Computed values

AlBN2 (space group #115), at 10 GPa; PBEsol; cell volume per atom 7.8 Å³ per atom
MgZn5S2Te4 (space group #8); HSE06; formation energy -0.79 eV per atom
4H-SiC (space group #186); GW (G₀W₀@HSE06); calculated Eg 3.52 eV; vs experiment: band gap 3.2 eV (4H, scanning tunnelling spectroscopy)
AgCd2GaS4 (space group #121); PBEsol; C13 58.50 GPa; C33 79.05 GPa; C44 26.73 GPa; Poisson's ratio from the Hill-averaged bulk and shear moduli 0.367; longitudinal wave velocity of the polycrystalline aggregate 4.372 km s⁻¹; aggregate shear-wave velocity VS 2.006 km s⁻¹